PBEsol gives AlIrBaO<sub>6</sub> (P312, No. 149) a formation energy of -1.84 eV per atom.
LDA gives an Al<sub>5</sub>Ni(10-10) slab (P-3m1, No. 164) (film thickness 4.9 Å) (remark: doubtful) a density of states within about 0.2 eV of the Fermi level of 0.474 states/eV per atom.
r2SCAN predicts that Ni<sub>9</sub>Hf<sub>2</sub>As (P4/mmm, No. 123) has a density of states within about 0.4 eV of the Fermi level of 0.437 states/eV per atom.
PBEsol predicts that zirconium substituting for niobium (site 3 of 3) in Nb<sub>7</sub>BaO<sub>9</sub> (P4/mmm, No. 123) (1/14 substitution) has a substitution energy of -0.87 eV.
HSE06 gives AlBiO<sub>3</sub> (Pcca, No. 54) a calculated smallest direct gap of 3.559 eV.
r2SCAN gives a neutral barium vacancy (next to 3 Ag and 4 Ga) in GaAg<sub>3</sub>Ba<sub>4</sub> (Pmm2, No. 25) (32-atom simulation cell, with respect to the elemental phases) a formation energy of 1.79 eV.
r2SCAN gives an In<sub>4</sub>PtSr(110) slab (Cmcm, No. 63) (film thickness 13.2 Å) a density of states within about 0.2 eV of the Fermi level of 0.405 states/eV per atom.
PBEsol predicts that a Sn<sub>2</sub>MoO<sub>6</sub>(001) slab (P4<sub>2</sub>/mnm, No. 136) (film thickness 19.4 Å) has a density of states within about 0.2 eV of the Fermi level of 0.243 states/eV per atom, a spin polarisation near the Fermi level of 13.13 % and a largest spin moment on one atom of 0.758 μB.
r2SCAN predicts that a BiIn<sub>4</sub>(010) slab (C2/m, No. 12) (film thickness 7.0 Å) (remark: doubtful) has a work function of 4.08 eV.
PBEsol predicts that a neutral oxygen vacancy in RuYPO (P4/nmm, No. 129) (32-atom simulation cell, with respect to the elemental phases) has a formation energy of 5.26 eV.
v2-sregTM gives L10 PtNi (P4/mmm, No. 123) a density of states within about 0.4 eV of the Fermi level of 1.187 states/eV per atom, a spin polarisation near the Fermi level of -45.05 % and a largest spin moment on one atom of 0.810 μB. When Ni0.5Pt0.5 (alloy, Fm-3m) is measured, the ordered moment is 0.28 μB (for Ni, magnetic diffuse neutron scattering).
HSE06 predicts that a (110) film of TiMnIrZn (about 8 Å thick, with Ta for the outermost Ti) (remark: doubtful) has a work function of 4.65 eV.